Calculated properties

zinc nitride ZnN6 in No. 5, uniaxial strain ε = +1% along [100] by PET-MAD-S 1.6 (machine-learned potential) => mean atomic volume 14.4 A^3/atom
lanthanum aluminum oxide La3AlO in No. 221 by r2SCAN-L => mean atomic volume 25.5 A^3/atom
ordered Cd0.6Zn0.4Te in No. 160, uniaxial strain ε = -1.5% along [11-20] by HSEsol => mean atomic volume 31.3 A^3/atom
Sc2ZnO4 in R3m by r2SCAN meta-GGA => mean atomic volume 12.3 A^3/atom
K2NiF4-type barium orthostannate by DFT-LDA => mean atomic volume 16.0 A^3/atom [lab value: volume = 16.17 Å³/atom (diffraction)]
AlAsBN in No. 38 by rev-vdW-DF2 => mean atomic volume 16.5 A^3/atom
TiIrAl in P-62m by r2SCAN meta-GGA => mean atomic volume 15.1 A^3/atom
intermetallic AgAu5In2 in No. 139 by HSE06 hybrid DFT (remark: doubtful: it relaxed to a cell whose proportions differ from the given one's by over 8%) => mean atomic volume 18.4 A^3/atom
copper aluminum disulfide in No. 194 by PET-OMat-S (machine-learned potential) => mean atomic volume 18.9 A^3/atom [lab value: CuAlS2 (I-42d): volume = 18.38 Å³/atom (diffraction)]
intermetallic SrGdZn2Ga2 in No. 164 by PET-OMat-S (machine-learned potential) => mean atomic volume 23.1 A^3/atom
TiVGe in I4/mmm by HSEsol => mean atomic volume 14.4 A^3/atom
intermetallic AuCu3Hg4 in No. 123 by r2SCAN+SOC => mean atomic volume 16.9 A^3/atom
CsScTe2 in R-3m by DFT-LDA => mean atomic volume 33.1 A^3/atom
BGa2N5Y2 in No. 44 by MACE-MPA-0 (machine-learned potential) => mean atomic volume 12.7 A^3/atom
hafnium sulfide Hf3S2 in No. 139 by rVV10 => mean atomic volume 19.3 A^3/atom
intermetallic BaMgAg2 in No. 166 by DFT-LDA => mean atomic volume 26.3 A^3/atom
intermetallic Sc3HfZr2Ni6 in No. 12, -1% (001) biaxial strain by PET-MAD-S 1.6 (machine-learned potential) => mean atomic volume 15.7 A^3/atom
copper mercury lead sulfide Cu2HgPbS4 in No. 121, under 1 GPa by r2SCAN meta-GGA => mean atomic volume 21.9 A^3/atom
zinc oxide, uniaxial strain ε = -0.5% along [1-100] by r2SCAN meta-GGA => mean atomic volume 11.8 A^3/atom [lab value: unstrained ZnO (P63mc): volume = 11.90 Å³/atom (293 K, diffraction)]
Sn6Se2TeS3 in C2 by HSE06 hybrid DFT (remark: doubtful: the cells may differ in a second way, such as a distortion that only some of them made, so their differences needn't come from the stated change) => mean atomic volume 27.4 A^3/atom
lutetium sulfide in No. 148 by r2SCAN+rVV10 => mean atomic volume 24.2 A^3/atom
ordered AlP0.5Sb0.5 in No. 115, +2% (110) biaxial strain by MACE-MPA-0 (machine-learned potential) => mean atomic volume 25.2 A^3/atom
calcium copper fluoride CaCuF4 in No. 14 by SevenNet-l3i5 (machine-learned potential) => mean atomic volume 14.4 A^3/atom [lab value: CaCuF4 (I4/mcm): volume = 12.43 Å³/atom (diffraction)]
InGa4As5 in I-4 by r2SCAN meta-GGA => mean atomic volume 23.8 A^3/atom